Simulation summary

## PdVTe2 [Pmna]
HSE06 results
computed band gap Eg: 0.00 eV

## rhombohedral CsKSn2O3 (cesium potassium tin oxide) [R-3m]
HSE06 results
computed band gap Eg: 1.74 eV

## orthorhombic BiInSe3 (bismuth indium selenide) [Cmc2_1]
GW (G0W0@r2SCAN) results
computed band gap Eg: 1.56 eV
lab value: BiInSe3 (alloy, R-3m): band gap = 0.85 eV (film, optical)

## orthorhombic Sr-Au-Zn compound Sr3Au3Zn8 [Immm]
r2SCAN results
computed band gap Eg: 0.00 eV

## triplite-type Cd2(PO4)F
HSE06 results
computed band gap Eg: 4.32 eV

## rhombohedral UIClF [R3m]
HSE06 results
computed band gap Eg: 2.67 eV

## orthorhombic RaCaMgP2 (radium calcium magnesium phosphide) [Cmc2_1]
r2SCAN+rVV10 results
computed band gap Eg: 1.06 eV

## monoclinic Ba2EuCl7 (barium europium chloride) [P2_1/c]
HSE06 results
computed band gap Eg: 1.93 eV

## orthorhombic FrPdF5 (francium palladium fluoride) [Imma]
HSE06 results
computed band gap Eg: 2.08 eV

## monoclinic K2TbTmTe4 (potassium terbium thulium telluride) [P2/m]
HSE06 results
remark: 4f levels left out
computed band gap Eg: 1.91 eV

## tetragonal CsRbCdCl4 (cesium rubidium cadmium chloride) [I4mm]
HSE06 results
computed band gap Eg: 4.56 eV

## Ti5WRu6 [Immm]
r2SCAN results
computed band gap Eg: 0.00 eV

## monoclinic Cr7Te8 (chromium telluride) [C2/m]
HSE06 results
computed band gap Eg: 0.00 eV

## orthorhombic Ba-Cu-Ga-Al compound BaCu2Ga2Al [Cmcm]
r2SCAN results
computed band gap Eg: 0.00 eV

## tetragonal ordered Ba0.5Sr0.5MgF4 [I-4]
HSE06 results
computed band gap Eg: 8.90 eV

## monoclinic lead metavanadate [C2/m]
HSE06 results
computed band gap Eg: 3.36 eV
lab value: PbV2O6 (Pnma): band gap = 2.6 eV

## monoclinic BaPt2BiSb (barium platinum bismuth antimonide) [P2_1/m]
HSE06 results
computed band gap Eg: 0.00 eV

## Ni4Pd3Pt [I4/mmm]
r2SCAN results
computed band gap Eg: 0.00 eV

## cubic Ti-Pd-Pt-Ga compound TiPdPtGa [F-43m]
r2SCAN results
computed band gap Eg: 0.00 eV

## monoclinic C12H10N2O5Pb [Cc]
HSE06 results
computed band gap Eg: 4.15 eV

## rhombohedral KSiF6 [R-3m]
HSE06 results
computed band gap Eg: 0.42 eV

## monoclinic HfTi4Te8 (hafnium titanium telluride) [C2]
HSE06 results
computed band gap Eg: 0.00 eV

## monoclinic EuCo3O6 (europium cobalt oxide) [C2/m]
HSE06 results
computed band gap Eg: 2.13 eV

## Rb2Zn3F8 [C2/m]
HSE06 results
computed band gap Eg: 6.55 eV

## C20H24CuN2O4 [P-1]
HSE06 results
computed band gap Eg: 3.78 eV

## monoclinic Rb2Li2ZrS4 (rubidium lithium zirconium sulfide) [C2/m]
HSE06 results
computed band gap Eg: 2.26 eV

## rhombohedral KNa3FeH6 (potassium sodium iron hydride) [R-3m]
HSE06 results
computed band gap Eg: 2.70 eV

## monoclinic Cu2SbBr6 [C2/m]
HSE06 results
computed band gap Eg: 0.00 eV

## triclinic BaAuF6 (barium gold fluoride) [P-1]
HSE06 results
computed band gap Eg: 2.60 eV

## tetragonal La-Pt-Au-Zn compound La2PtAu3Zn4 [P-4m2]
r2SCAN results
computed band gap Eg: 0.00 eV

## orthorhombic RbH2Cl [Pmmn]
HSE06 results
computed band gap Eg: 6.84 eV

## monoclinic MgTi11O20 (magnesium titanium oxide) [Cm]
HSE06 results
computed band gap Eg: 1.46 eV